At the r2SCAN level, stannite-type copper zinc silicon selenide shows a B_0 of 72 GPa. At the r2SCAN+rVV10, without spin-orbit coupling, averaged at 300 K, over all directions level, SrGaAlSe4 (P4/nbm) shows an average hole effective mass of 0.83 m_0. According to r2SCAN, a (21-30)-oriented TlSc4Se3 surface (P63/mmc) (remark: perhaps lowered by a distortion) has a surface energy per unit area of 0.85 J/m^2. At the r2SCAN+D4 level, a (0001)-oriented surface of TbBr (terbium monobromide) (R-3m) shows a surface energy per unit area of 0.09 J/m^2. According to r2SCAN, a (120)-oriented ordered AgCd2Ga0.875Al0.125S4 surface (Cm) has a surface energy per unit area of 0.45 J/m^2. At the r2SCAN level, a (20-23)-oriented LaPdAs surface (P63/mmc) shows a surface energy per unit area of 1.13 J/m^2. At the r2SCAN level, the (10-11) surface of HfZr2 (P6/mmm) shows a work function φ of 3.85 eV. At the r2SCAN level, Sc2TeO6 (scandium tellurate) (P42/mnm) shows a V/N of 11.8 Å^3/atom. At the r2SCAN+rVV10 level, La4Si2I (R-3m) (without spin polarization) shows a D_calc of 5.02 g/cm3, a cohesive energy E_c of 4.83 eV/atom and a DOS at the Fermi level of 0.971 per eV per atom. According to r2SCAN, the (010) surface of KBa7W8O32 (P1) (remark: may be polar) has a surface energy per unit area of 0.40 J/m^2. Measurements on SbSiTe3 (R-3) find a band gap of 0.6 eV (powder, optical absorption edge). According to HSE06, SbSiTe3 (P-31m) has a theoretical band gap E_g of 1.13 eV. According to a search for hops corrected in HSE06 (with a learned potential, which alone relaxed some or all structures), BaCoO2 (P3121) (ion: Cu, by: interstitial, directions: 1) (remark: here with no correction for the supercell's size) has a lowest barrier to long-range interstitial Cu migration with the HSE06 hybrid functional of 0.38 eV.